{"formula": "Co4V4N", "sg": "No. 44", "xc": "PBEsol", "net moment [μB/atom]": 0.12}
{"formula": "Cu2YLaSb4", "sg": "No. 99", "case": "+1.2% isotropic strain within the (110) plane", "xc": "SevenNet-l3i5 (machine-learned potential)", "energy relative to the unstrained cell [meV/atom]": 1.898, "mean in-plane stress, positive in tension [GPa]": 1.038}
{"formula": "SnMnCl6", "sg": "No. 146", "case": "(0001)-plane biaxial strain: +3%, cell clamped out of plane", "xc": "HSE06", "largest spin moment on one atom [μB]": 4.558}
{"formula": "Cu2ZnZrS4", "sg": "I-42m", "case": "-1.5% uniaxial strain along [001]", "xc": "PBEsol", "lattice constant a [Å]": 5.465, "lattice constant c [Å]": 10.34, "density [g/cm³]": 4.431, "mean distance to the nearest neighbour [Å]": 2.303, "shortest distance from S to its first shell of neighbours [Å]": 2.280, "longest distance from S to its first shell of neighbours [Å]": 2.425}
{"formula": "CuNi2Co", "sg": "No. 10", "case": "-2.4% isotropic strain within the (010) plane", "xc": "EAM (force field)", "volume [Å³/atom]": 10.9}
{"formula": "BST50 (BaSrTi2O6)", "sg": "No. 6", "xc": "RPBE", "energy of formation [eV/atom]": -2.93}
{"formula": "TiCo6SiGe5", "sg": "No. 183", "case": "uniaxially strained by +1.5% along [0001], zero transverse strain", "xc": "PBEsol", "density of states within about 0.4 eV of the Fermi level [states/eV per atom]": 0.785, "spin polarisation near the Fermi level [%]": -0.76, "largest spin moment on one atom [μB]": 0.231, "energy relative to the unstrained cell [meV/atom]": 3.510, "uniaxial stress, positive in tension [GPa]": 6.171}
{"formula": "Sn4NiCo", "sg": "No. 123", "xc": "RPBE", "lowest optical phonon at the zone centre (negative if imaginary) [cm⁻¹]": 66.63}
{"formula": "cubic BaTiO3", "sg": "Pm-3m", "case": "+5.4% shear strain between [001] and [110]", "xc": "GW (G0W0 from PBE)", "calculated band gap [eV]": 2.86, "lab value": "unstrained BaTiO3 (Pm-3m): band gap 3.41 eV (thermal gap from high-temperature equilibrium conductivity (above 600 C), conductivity minimum vs PO2)"}
{"formula": "Sn8CuAg", "sg": "No. 21", "xc": "PBE", "density of states within about 0.2 eV of the Fermi level [states/eV per atom]": 0.469}
{"formula": "MoSiC2", "sg": "No. 156", "case": "P = 12 GPa", "xc": "PET-MAD-S 1.6 (machine-learned potential)", "volume [Å³/atom]": 10.9}
{"formula": "tetragonal zirconium oxide", "case": "in the SnO2 lattice", "xc": "PBEsol", "calculated smallest direct gap [eV]": 4.238, "lab value": "ZrO2 (tetragonal, P42/nmc): smallest direct gap 5.87 eV (film, nanostructure, 5 nm layers in Al2O3 nanolaminate, Al2O3 absorption subtracted, optical transmission and reflection)"}
{"formula": "VNaO2", "sg": "No. 166", "case": "(001)-plane biaxial strain: +3%, cell clamped out of plane", "xc": "PBE+U", "remark": "not the ground state", "largest spin moment on one atom [μB]": 1.747, "lab value": "unstrained VNaO2 (C2/m): ordered moment 0.98 μB (powder, for V)"}
{"formula": "Al5BN6", "sg": "No. 146", "case": "+1% isotropic strain within the (0001) plane", "xc": "PBEsol", "volume [Å³/atom]": 9.7}
{"formula": "lithium zinc niobate (LiZnNbO4)", "sg": "No. 91", "xc": "PET-OMAD-S (machine-learned potential)", "volume [Å³/atom]": 11.0, "lab value": "volume 11.09 Å³/atom (diffraction)"}
{"formula": "Ni3TeO6", "sg": "R3", "case": "-2% biaxial strain in the (0001) plane", "xc": "PBEsol", "net moment [μB/atom]": 0.20}
{"formula": "ordered ZnS0.5Se0.5", "sg": "No. 115", "xc": "Stillinger-Weber (force field)", "elastic constant C44 [GPa]": 46.01, "Poisson's ratio (Hill average)": 0.316, "longitudinal speed of sound in a polycrystal [km/s]": 5.298, "transverse speed of sound in a polycrystal [km/s]": 2.746, "elastic Debye temperature [K]": 329.2}
{"formula": "PtIrGeSi", "sg": "No. 6", "case": "+0.5% isotropic strain within the (010) plane", "xc": "PBE", "longest distance from Ge to its first shell of neighbours [Å]": 2.955, "strain normal to the (010) plane [%]": -0.512}
{"formula": "AlInZn3O6", "sg": "No. 160", "case": "-2% isotropic strain within the (0001) plane", "xc": "PBE", "strain normal to the (0001) plane [%]": 1.670}
{"formula": "HfZrSr2O6", "sg": "No. 25", "case": "in the Sr2ZrTiO6 lattice", "xc": "PBEsol", "mean electron mass [m_e]": 0.57}
{"formula": "NiCuCoRh", "sg": "No. 25", "case": "ordering with Pmm2 symmetry, 100% of pairs unlike", "xc": "PBE", "volume [Å³/atom]": 12.2}
{"formula": "ordered CdS0.1Se0.9", "sg": "No. 8", "case": "+3% shear, axes [010] and [100]", "xc": "SevenNet-0 (machine-learned potential)", "energy relative to the unstrained cell [meV/atom]": 1.241, "shear stress [GPa]": 0.448}
{"formula": "AlInAsSb", "sg": "No. 160", "xc": "LDA", "remark": "without LO-TO splitting", "top optical phonon [cm-1]": 352}
{"formula": "LaScNb2O8", "sg": "I-4", "xc": "SevenNet-l3i5+D3(BJ) (machine-learned potential)", "remark": "without LO-TO splitting", "top optical phonon [cm-1]": 767}
{"formula": "CuPt2Co5", "sg": "No. 156", "xc": "EAM (force field)", "bulk modulus [GPa]": 187}
{"formula": "TiNbTaN3", "sg": "No. 38", "case": "in the TaNbVN3 lattice", "xc": "PBEsol", "density of states within about 0.2 eV of the Fermi level [states/eV per atom]": 0.464}
{"formula": "Mg3Zn2CdS3Se3", "sg": "P31m", "case": "-1.2% uniaxial strain along [0001]", "xc": "PBEsol+U", "mean electron mass [m_e]": 0.16}
{"formula": "GeTi2VO8", "sg": "No. 35", "xc": "PET-OMat-S (machine-learned potential)", "remark": "without LO-TO splitting", "top optical phonon [cm-1]": 767}
{"formula": "CrMnB7C", "sg": "No. 6", "xc": "MACE-MPA-0 (machine-learned potential)", "remark": "without LO-TO splitting", "top optical phonon [cm-1]": 810}
{"formula": "Pt3Ti3Ge2Si", "sg": "No. 21", "xc": "PBEsol", "calculated band gap [eV]": 0.85}
{"formula": "body-centered tetragonal zinc(II) oxide", "case": "-2.25% [100] uniaxial strain", "xc": "GW (G0W0 from PBE)", "calculated smallest direct gap [eV]": 1.832, "lab value": "unstrained ZnO (P63mc): band gap 3.35 eV (300 K)"}
{"formula": "rock salt strontia", "xc": "PBE", "bulk modulus [GPa]": 94, "lab value": "bulk modulus 91 GPa (NaCl type, mean cation polyhedral modulus, equals crystal's by symmetry)"}